First-principles data

Calculations on Cs₂Ni₃S₄ in P6₃/mmc with r2SCAN + SOC (remark: The undoped crystal's own electrons and holes change the coefficient by 10 μV/K or more up to 10¹⁹ per cm³ at 900 K, and the second set's often at heavier doping and lower temperature too. Those values, of which some even have their sign reversed, hang on the gap, and on giving electrons and holes the same relaxation time. r2SCAN usually makes a gap too narrow. HSE06 gives these bands a gap of 2.37 eV) yield a S (undoped, 600 K) of -630 uV/K and a S (undoped, 900 K) of -511 uV/K.
With r2SCAN, we obtain for Li16Ta2ON8 in R-3 a √⟨u²⟩ per Cartesian component for Li at 0 K of 0.081 Å, a √⟨u²⟩ per Cartesian component for Ta at 0 K of 0.027 Å, a √⟨u²⟩ per Cartesian component for O at 0 K of 0.057 Å and a √⟨u²⟩ per Cartesian component for N at 0 K of 0.056 Å.
With r2SCAN, we obtain for ThNF (thorium nitride fluoride) in R-3m (at 600 K) a frequency at 50% cumulative lattice thermal conductivity of 60 cm-1 and a frequency at 90% cumulative lattice thermal conductivity of 182 cm-1.
Calculations on Ba2CaGa2As4 in C2/m (at 300 K) with r2SCAN+rVV10 yield a wavenumber below which modes carry 50% of the heat in a polycrystal with 100 nm grains of 50 cm-1 and a wavenumber below which modes carry 90% of the heat in a polycrystal with 100 nm grains of 110 cm-1.
Calculations on mobile electrons in Ge₂Sb₂Te₅ (GST225) in Cm with HSE06 + SOC yield a thermopower at 600 K for a doping level of 1e+18 cm⁻³ of -37 uV/K, a thermopower at 600 K for a doping level of 1e+19 cm⁻³ of -45 uV/K, a thermopower at 600 K for a doping level of 1e+20 cm⁻³ of -88 uV/K and a thermopower at 600 K for a doping level of 1e+21 cm⁻³ of -36 uV/K.
With r2SCAN+rVV10, we obtain for Rb₂WS₄ (rubidium tetrathiotungstate) in Pnma a Rb-projected mean phonon frequency of 70 cm-1, a W-projected mean phonon frequency of 160 cm-1 and a S-projected mean phonon frequency of 230 cm-1.
Calculations on Mn₃O₂(BO₃) in Pbam with r2SCAN+U yield a theoretical E_g of 0.67 eV.
With r2SCAN+rVV10 and r2SCAN, we obtain for LiH₄IO₆·H₂O in P-1 an α_e of 2.60, a polaron binding energy E_pol (electron) of 208 meV, an effective mass of the electron polaron of 1.4 mₑ, a Frohlich coupling strength for holes of 6.00 and an effective longitudinal optical phonon frequency of 77 meV.
Calculations on valence-band holes in TlClO₄ (thallous perchlorate) in Pnma with HSE06 + SOC yield a largest ratio of power factor to scattering time at 300 K of 8.3 ×10¹⁰ W/(m K² s), a largest ratio of power factor to scattering time at 600 K of 17 ×10¹⁰ W/(m K² s) and a largest ratio of power factor to scattering time at 900 K of 25 ×10¹⁰ W/(m K² s).
With r2SCAN, we obtain for Nd₃Si₂S₈I in C2/c a max. phonon frequency of 579 cm-1, an ω_LO,max at Γ of 579 cm-1, an average phonon frequency of 227 cm-1, a Debye temperature Θ_D based on the mean phonon frequency ⟨ω⟩ of 435 K, a largest gap in the vibrational density of states (VDOS) of 104 cm-1 and a zero-point energy of 42.2 meV/atom.
Calculations on MgZnHfO₄ in Imma with r2SCAN yield a √⟨u²⟩ per Cartesian component for Mg at 298 K of 0.074 Å, a √⟨u²⟩ per Cartesian component for Zn at 298 K of 0.076 Å, a √⟨u²⟩ per Cartesian component for Hf at 298 K of 0.064 Å and a √⟨u²⟩ per Cartesian component for O at 298 K of 0.071 Å.
Calculations on the Te 3d5/2 core level of HgCdTe2 in P-4m2 with HSE06 yield an E_B measured from E_VBM of 569.00 eV.
With r2SCAN, we obtain for TaO₂ (tantalum(IV) oxide) in I4₁/a a cohesive energy per atom with spin-orbit coupling (SOC) of 7.24 eV/atom.
With r2SCAN, we obtain for rhombohedral barium bismuth oxide (remark: has imaginary modes) an electronic contribution to the dielectric constant of 8.45, an ionic dielectric constant ε_ion of 29.9, an optical index n of 2.91, a birefringence magnitude of 0.108, a sub-bandgap reflectance of 0.238 and an electronic polarisability of 14.1 Å³ per formula unit. Measurements on BaBiO3 (C2/m) find an electronic permittivity of 5.7.
With r2SCAN+rVV10, we obtain for ScPoBr in Pmmn a max. phonon frequency of 265 cm-1, an ω_LO,max at Γ of 261 cm-1, an average phonon frequency of 119 cm-1, a Debye temperature Θ_D based on the mean phonon frequency ⟨ω⟩ of 228 K, a largest gap in the vibrational density of states (VDOS) of 25 cm-1 and a zero-point energy of 22.1 meV/atom.
Calculations on AgMg₂GaS₄ in I-42m (at 300 K) with r2SCAN yield an a-axis phonon thermal conductivity κ_ph of 3.7 W/(m·K), a LTC along the b-axis of 3.7 W/(m·K) and a phonon thermal conductivity parallel to c of 3.1 W/(m·K).
With r2SCAN, we obtain for cubic La2O3 in Ia-3 a dν/dP of the highest-wavenumber mode of 5.8 cm-1/GPa, a Gruneisen parameter of the highest phonon mode of 1.36, a smallest Gruneisen parameter of phonon modes at 50 cm-1 and above of -1.4 and a bulk modulus B of 119 GPa. Experiment gives La2O3 (P-3m1) a bulk modulus of 113 GPa (powder, high-pressure equation of state).
Calculations on Ru2MnGe in Fm-3m with PBEsol yield a current-weighted average electron MFP ⟨ℓ⟩ at 300 K of 3.5 nm and a magnitude of the current spin polarization of 0.0 %.
With r2SCAN+rVV10, we obtain for Na₂ZnSn₂S₆ in Fdd2 (remark: without LO-TO splitting) a highest phonon wavenumber at q = 0 (without LO–TO splitting) of 386 cm-1.
With r2SCAN+U, we obtain for Mn₄Nb₂O₉ in P-3c1 a 298 K rms displacement ⟨u_c²⟩^(1/2) of manganese atoms of 0.092 Å, a root-mean-square displacement of manganese perpendicular to the c axis at 298 K of 0.079 Å, a 298 K rms displacement ⟨u_c²⟩^(1/2) of niobium atoms of 0.062 Å, a root-mean-square displacement of niobium perpendicular to the c axis at 298 K of 0.069 Å, a 298 K rms displacement ⟨u_c²⟩^(1/2) of oxygen atoms of 0.089 Å and a root-mean-square displacement of oxygen perpendicular to the c axis at 298 K of 0.081 Å.
Calculations on Y₂AgAu₃Al₄ in P-4m2 with PBEsol + SOC yield a phonon energy at which the cumulative resistivity at 77 K reaches 50% of its total of 10 meV.
With r2SCAN+U, we obtain for YCrW₂O₈ in P2/c a √⟨u²⟩ per Cartesian component for Y at 298 K of 0.071 Å, a √⟨u²⟩ per Cartesian component for Cr at 298 K of 0.065 Å, a √⟨u²⟩ per Cartesian component for W at 298 K of 0.056 Å and a √⟨u²⟩ per Cartesian component for O at 298 K of 0.078 Å.
With r2SCAN, we obtain for SnGeSi₂ in I-42d a Sn-projected mean phonon frequency of 132 cm-1, a Ge-projected mean phonon frequency of 183 cm-1 and a Si-projected mean phonon frequency of 321 cm-1.
With HSE06 + SOC, we obtain for mobile electrons in Ba₂CaSeO₆ in Fm-3m a largest ratio of power factor to scattering time at 300 K of 4.7 ×10¹⁰ W/(m K² s), a largest ratio of power factor to scattering time at 600 K of 14 ×10¹⁰ W/(m K² s) and a largest ratio of power factor to scattering time at 900 K of 25 ×10¹⁰ W/(m K² s).